Calculated properties

compound, space group, system, experiment, functional, remark, result
tetragonal strontium tellurate, I4₁/a, "Va_O⁰ center, 24-atom supercell", -, HSEsol, -, theoretical maximum gap around the Fermi energy 3.676 eV; theoretical occupied-unoccupied gap 3.676 eV
orthorhombic BaSi2, Pnma, "Cs substituting for Ba (11-fold site), 12.5% Cs", "undoped BaSi2 (orthorhombic BaSi2 type, Pnma): band gap 1.3 eV (300 K, indirect)", DFT-PBEsol, -, theoretical maximum gap around the Fermi energy 0.711 eV; theoretical occupied-unoccupied gap 0.000 eV
TiMo2S5Se, -, sheet, -, hybrid DFT (HSE06), -, theoretical maximum gap around the Fermi energy 1.014 eV
bixbyite In2O3, Ia-3, "Rh substituting for In (site 1 of 2), 1 in 16", undoped In2O3 (Ia-3): band gap 2.89 eV, evGW0@r²SCAN, -, theoretical maximum gap around the Fermi energy 1.270 eV; theoretical occupied-unoccupied gap 0.963 eV
trigonal GeBi₄Te₇, P-3m1, "P_Bi center (site 2 of 2), substituted fraction x = 1/12", "undoped GeBi4Te7 (P-3m1): band gap 0.21 eV (powder, temperature dependence of resistivity in the intrinsic region)", DD-r²SCANH, -, theoretical maximum gap around the Fermi energy 0.817 eV; theoretical occupied-unoccupied gap 0.817 eV
trigonal magnesium zinc oxide MgZn₂O₃, P-3m1, -, "MgZn2O3 (alloy, P63mc): band gap 3.99 eV (film, optical transmission)", DD-r²SCANH, -, theoretical maximum gap around the Fermi energy 4.586 eV; theoretical occupied-unoccupied gap 4.586 eV
ε-gallium monoselenide, -, -, band gap 2.0 eV (300 K), DFT (LDA), -, theoretical maximum gap around the Fermi energy 0.745 eV; theoretical occupied-unoccupied gap 0.745 eV
rhombohedral Sb₂S₂Se, R3m, -, "Sb2S2Se (alloy, Pnma): band gap 1.42 eV (film, optical transmission)", HSE06+D3(BJ), -, theoretical maximum gap around the Fermi energy 0.656 eV; theoretical occupied-unoccupied gap 0.656 eV
monoclinic yttrium scandium gallium nitride Y₆ScGaN₈, P2/m, "Va_Y⁰ center (site 3 of 4), 32-atom supercell", -, hybrid DFT (HSE06), "doubtful: the moment doesn't fit the electron count, so bands are partly filled on this k-mesh", theoretical maximum gap around the Fermi energy 1.049 eV; theoretical occupied-unoccupied gap 0.000 eV; total spin moment per cell 2.003 μ_B; highest spin moment of any atom 0.382 μ_B
tetragonal cesium ytterbium chloride Cs₂YbCl₄, I4/mmm, -, -, HISS, -, theoretical maximum gap around the Fermi energy 3.466 eV; theoretical occupied-unoccupied gap 3.466 eV
trigonal Cd₄Hg₂SeTe₅, P3m1, "Va_Te⁰ center (site 1 of 5), 36-atom supercell", -, r²SCANh, -, theoretical maximum gap around the Fermi energy 1.191 eV; theoretical occupied-unoccupied gap 1.191 eV
cubic barium metastannate, -, "Nb_Ba center, substituted fraction x = 1/8", "undoped BaSnO3 (perovskite, Pm-3m): band gap 3.1 eV", hybrid DFT (HSE06), -, theoretical maximum gap around the Fermi energy 2.279 eV; theoretical occupied-unoccupied gap 0.000 eV
Sr2Sb2O7, Imma, "neutral Sb vacancy (site 1 of 2), 44-atom cell", "Sr2Sb2O7 (Imma): optical gap 4.3 eV (from a Tauc plot, at an unstated temperature, by diffuse reflectance, on a powder)", HISS, doubtful, theoretical maximum gap around the Fermi energy 1.640 eV
rhombohedral magnesium cadmium telluride MgCd₅Te₆, R3, -, -, hybrid DFT (HSE06), -, theoretical maximum gap around the Fermi energy 1.813 eV; theoretical occupied-unoccupied gap 1.813 eV
Sc2ZnSnN4, Pm, "B at the Zn position, 1 in every 4 substituted", -, DFT-PBEsol, -, theoretical maximum gap around the Fermi energy 0.677 eV; theoretical occupied-unoccupied gap 0.000 eV
kesterite CZGeS, -, "In_Cu center (site 1 of 2), substituted fraction x = 1/8", "undoped Cu2ZnGeS4 (I-4): band gap 2.11 eV (10 K, optical transmission)", hybrid DFT (HSE06), -, theoretical maximum gap around the Fermi energy 1.109 eV; theoretical occupied-unoccupied gap 0.000 eV
trigonal magnesium mercury zinc telluride MgHg₃Zn₂Te₆, P3m1, "Va_Zn⁰ center (site 1 of 2), 36-atom supercell", -, hybrid DFT (HSE06), "doubtful: the run may have ended in a false, metastable or unconverged electronic or spin state", theoretical maximum gap around the Fermi energy 0.682 eV; theoretical occupied-unoccupied gap 0.000 eV
scheelite-type LuVO4, I41/a, -, LuVO4 (I41/amd): band gap 3.87 eV (luminescence excitation spectra), r²SCANh+SOC, -, theoretical maximum gap around the Fermi energy 3.909 eV; theoretical occupied-unoccupied gap 3.909 eV
teepleite (Na₂H₄BO₄Cl), -, -, -, RS-DDH, -, theoretical maximum gap around the Fermi energy 9.096 eV; theoretical occupied-unoccupied gap 9.096 eV
monoclinic indium gallium aluminum arsenide In₃Ga₂AlAs₆, Pm, "Pb_Al center, substituted fraction x = 1/4", -, hybrid DFT (HSE06), -, theoretical maximum gap around the Fermi energy 0.488 eV; theoretical occupied-unoccupied gap 0.000 eV
rhombohedral K₂TlAsCl₆, R3, -, -, DD-RSH-CAM, -, theoretical maximum gap around the Fermi energy 3.748 eV; theoretical occupied-unoccupied gap 3.748 eV
triclinic MgGa₂Se₂Te₂, P1, "Mg_Ga⁰ center (site 1 of 2), 35-atom supercell", -, hybrid DFT (HSE06), -, theoretical maximum gap around the Fermi energy 2.339 eV; theoretical occupied-unoccupied gap 0.000 eV
β-trisilicon tetranitride, -, "Pb_Si center, 16.7% Pb-doped", undoped Si3N4 (amorphous): band gap 5.0 eV (stoichiometric), PBEsol+D3, -, theoretical maximum gap around the Fermi energy 2.016 eV; theoretical occupied-unoccupied gap 2.016 eV
delafossite CuAlO2, R-3m, "Be substituting for Al, 1 in 7", -, hybrid DFT (HSE06), -, theoretical maximum gap around the Fermi energy 2.761 eV; theoretical occupied-unoccupied gap 0.000 eV; total spin moment per cell 1 μ_B; highest spin moment of any atom 0.180 μ_B